First-principles data

formula, space group, system, method, result, lab value
Sr4Ca3Pd17 intermetallic, #215, "neutral palladium monovacancy (V_Pd), at the Pd-rich extreme", r2SCAN, formation energy E_f -0.06 eV, -
titanium tungsten carbide (TiWC2), #194, (20-21) surface plane, r2SCAN, surface energy σ 2.97 J m-2, -
scandium zirconium oxide (Sc2ZrO5), #63, -, r2SCAN, net spin moment 0.00 Bohr magnetons per atom, -
protactinium tantalum carbide (PaTaC2), #166, -, r2SCAN, net spin moment 0.00 Bohr magnetons per atom, -
calcium scandium telluride (CaSc2Te4), #62, (100) surface plane, the study of adsorption in HSE06 (starting from r2SCAN's structures), adsorption energy E_ads of CO calculated with the HSE06 hybrid functional -0.53 eV, -
silver tin chloride (Ag2SnCl6), #148, (0001) surface plane, r2SCAN+rVV10, surface energy σ 0.12 J m-2, -
NiSiTe, #198, -, r2SCAN+rVV10, ΔHf -0.11 eV per atom, -
titanium tungsten nitride (Ti3WN6), #206, -, r2SCAN, shear modulus G 135 GPa; elastic modulus 342 GPa, -
Li3Cu(SO4)2·2H2O, #1, gap: HSE06, the Bethe-Salpeter equation (on r2SCAN's bands), BSE binding energy of the lowest singlet exciton 2.021 eV; first bright exciton energy above S1 1403 meV; E(first non-dark singlet) − E(S1) 0.000 meV; exciton singlet–triplet splitting 682.7 meV, -
CaNb2Ir2 intermetallic, #139, -, r2SCAN, shear modulus G 55 GPa; elastic modulus 147 GPa, -
Ba2Ca2Cu2Ga2O6SeS, #11, -, HSE06+D3, calculated energy gap including spin-orbit interaction 1.72 eV; ρ 5.80 g/cm³; decomposition energy ΔEd (compound minus competing phases) 67 meV per atom, -
strontium niobium selenide (SrNb2Se4), #35, -, "the study of doping limits (r2SCAN+rVV10, against HSE06's band edges)", n-type doping limit below the CBM 1.12 eV; p-type Fermi level limit above Ev -1.31 eV, -
NiSnGe2As4, I-42m, "(001) surface, no spin", r2SCAN+rVV10, surface energy σ 0.80 J m-2, -
Hf2Sn3O10, Pmn21, -, HSE06, calculated minimum direct band gap 3.25 eV; calculated energy gap including spin-orbit interaction 3.25 eV; ρ 7.89 g/cm³; decomposition energy ΔEd (compound minus competing phases) 15 meV per atom, -
cotunnite HfO2, Pnma, -, HSE06, calculated minimum direct band gap 4.98 eV; calculated energy gap including spin-orbit interaction 4.92 eV, "HfO2 (amorphous): band gap = 5.7 eV (electron energy loss spectroscopy); HfO2 (monoclinic, P21/c): smallest direct gap = 5.61 eV (powder, 300 K, diffuse reflectance)"
GeS2, #199, phosphorus at the sulfur position (P_S), "the study of a defect (r2SCAN+rVV10, against HSE06's band edges)", ΔEf of the defect at midgap under optimal growth conditions for its formation 1.27 eV, -